formula	space group	system	theory	remark	result	measured
Sn₄SeSO₆	#160	-	LDA	doubtful: it includes the strain energy of another functional's geometry	ΔH_f -1.44 eV atom⁻¹	-
ordered Cd₀.₂₅Zn₀.₇₅S	#215	neutral Cd on the Zn site (CdZn), cell size N_atoms = 32	PBE	-	computed largest eigenvalue gap in the neighborhood of the Fermi level 1.647 eV; computed energy separation between the highest filled and lowest empty states 1.647 eV	Cd0.25Zn0.75S (alloy, P63mc): band gap = 3.2 eV (film, optical absorption)
1T-platinum(IV) selenide	#164	neutral Pt vacancy (VPt), cell size N_atoms = 27	LDA	-	near-Fermi-level density of states (DOS, window half-width ≈ 0.4 eV) 0.306 states/eV per atom	-
moganite (SiO2)	C2/c	(001) surface, 3.4 Å film	LDA	-	electron affinity χ 3.14 eV	SiO2 (phase not stated): electron affinity = 0.9 eV
ordered Ge₀.₅Sn₀.₂₅Si₀.₂₅O₂	#1	-	PBEsol	-	ΔH_f -1.88 eV atom⁻¹	-
ordered Cd₀.₅Zn₀.₅Te	#156	(112̄0) facet, 4.4 Å thick film	r²SCAN	-	ionisation energy 5.85 eV	-
Pb4SnS5	Immm	(010) surface, 5.8 Å film	r²SCAN	-	ionisation energy 4.43 eV	-
ordered Bi₂Te₀.₅Se₀.₅	#164	Te-site Br (BrTe), 25% Br-doped	PBEsol	-	cell parameter a 4.285 Å; unit-cell parameter c 24.15 Å; average distance from the dopant site to its 6 nearest neighbors 3.397 Å; ΔV_atom/V_atom 1.045 %	-
Ba2NbRuO6	Fm-3m	-	r²SCAN	-	longitudinal sound speed in the polycrystalline material 6.328 km/s; polycrystalline transverse sound velocity 3.289 km/s; Debye temperature derived from elastic moduli 462.6 K	-
ZrGeSb	#129	(101) facet, 3.5 Å thick film	PBEsol	-	average nearest-neighbor distance 2.724 Å; z_max − z_min of the slab's atomic positions 2.394 Å; minimum nearest-neighbour distance 2.453 Å	-
Cs2SnCl6	Fm-3m	neutral Cl vacancy, 36-atom cell, from the pure elements	PET-OMat-S (machine-learned potential)	-	ΔE_f 2.12 eV	-
1T-hafnium(IV) selenide	#164	two-dimensional crystal, 1L	PET-OMat-S+D3(BJ) (machine-learned potential)	-	ΔH_f -1.24 eV atom⁻¹	-
Co₃IrRu	#107	(110) facet, 3.7 Å thick film	PBEsol	-	surface formation energy 3.02 J m-2	-
ruthenium diboride	#59	(100) facet, 11.4 Å thick film	PBEsol	-	surface formation energy 2.89 J m-2	-
lautite (CuAsS)	-	(100) facet, 5.7 Å thick film	r²SCAN	doubtful: it includes the strain energy of another functional's geometry	surface formation energy 0.44 J m-2	-
AlMoGe	#153	Ge-site Ga (GaGe), 1 of 9 replaced	revTPSS	-	near-Fermi-level density of states (DOS, window half-width ≈ 0.4 eV) 0.463 states/eV per atom	-
C15 V₂Zr	-	Zr-site Ta (Ta(Zr)), 1 of 8 replaced	r²SCAN	-	cell parameter a 7.311 Å; average distance from the dopant site to its 16 nearest neighbors 3.008 Å; ΔV_atom/V_atom -0.998 %	-
TlNi₂S₂	#139	-	PBEsol	-	ΔH_f -0.38 eV atom⁻¹	-
HgCd₅S₃Te₂Se	#6	-	Stillinger-Weber (force field)	-	polycrystalline transverse sound velocity 2.165 km/s; Debye temperature derived from elastic moduli 236.2 K	-
ilmenite-type LiTaO3	R-3	neutral Ta vacancy, 40-atom cell	PBE	-	avg. 1NN radial relaxation around the defect (+ outward, − inward) 0.308 Å; largest displacement of a host atom 0.653 Å	-
Ni8Ag2Cu2SnSb3	I4/mmm	-	LDA	-	near-Fermi-level density of states (DOS, window half-width ≈ 0.4 eV) 0.545 states/eV per atom	-
HfSrTe₆	#38	two-dimensional crystal, 1L	LDA	doubtful	WF 5.29 eV	-
CoSbO₄	#74	(110) facet, 6.3 Å thick film	PBE+rVV10L	-	ionisation energy 5.75 eV	-
Zr₃CN₂	#71	-	PW91	-	computed bandgap 0.00 eV	-